Hf3SSe2Te3 [P3m1]; rMS-RPBEl; density of states N(E) averaged over approximately E_F ± 0.2 eV 0.192 states/eV per atom
Co2PtNi2Al3 [Pmm2]; MS-PBEl; density of states N(E) averaged over approximately E_F ± 0.2 eV 0.561 states/eV per atom
In2Te5 [C2/m]; BLYP; density of states N(E) averaged over approximately E_F ± 0.2 eV 0.407 states/eV per atom
MnCo2Al3 [P4/mmm]; HSE06; density of states N(E) averaged over approximately E_F ± 0.2 eV 0.200 states/eV per atom; spin polarisation of the electronic states near the Fermi level 3.06 %; maximum atom-resolved spin moment 4.200 μB
A15 V3Pd [Pm-3n], +1.5% uniaxial strain along [111]; HSE06; density of states N(E) averaged over approximately E_F ± 0.2 eV 1.134 states/eV per atom; strain energy E_s 1.984 meV per atom; uniaxial tensile stress (negative in compression) 3.077 GPa
CsCl-type neptunium monoselenide; HSE06; density of states N(E) averaged over approximately E_F ± 0.2 eV 1.289 states/eV per atom; spin polarisation of the electronic states near the Fermi level 95.45 %; maximum atom-resolved spin moment 4.180 μB; vs expt.: NpSe (Fm-3m): ordered moment = 1.3 μB (for Np)
orthorhombic iron tetraboride, +1.5% biaxial strain in the (001) plane; r²SCAN; density of states N(E) averaged over approximately E_F ± 0.2 eV 0.370 states/eV per atom; strain energy E_s 6.676 meV per atom; direction-averaged in-plane stress σ_ip (positive for tension) 9.866 GPa
Ag7Cu [Fm-3m]; r²SCAN; density of states N(E) averaged over approximately E_F ± 0.2 eV 0.277 states/eV per atom
Nb3MoC4 [I4/mmm], on the lattice of Zr3MoC4; PBEsol; density of states N(E) averaged over approximately E_F ± 0.2 eV 0.485 states/eV per atom; shear modulus (VRH average) 153.5 GPa; Hill-averaged Young's modulus 369.4 GPa; single-crystal elastic constant C11 432.4 GPa; single-crystal elastic constant C12 101.5 GPa; single-crystal elastic constant C13 89.73 GPa
ZrW2NbC4 [C2/m], +0.8% biaxial strain in the (001) plane; r²SCAN; density of states N(E) averaged over approximately E_F ± 0.2 eV 0.257 states/eV per atom; strain energy E_s 3.058 meV per atom; direction-averaged in-plane stress σ_ip (positive for tension) 5.443 GPa
U3Si [I4/mcm], +0.8% biaxial strain in the (100) plane; HSE06 (remark: doubtful: the average over energy may be far from the value at the Fermi level itself, and can even change the other way); density of states N(E) averaged over approximately E_F ± 0.2 eV 1.012 states/eV per atom
RhAgCu5Al [Pmm2]; PBEsol; density of states N(E) averaged over approximately E_F ± 0.2 eV 0.406 states/eV per atom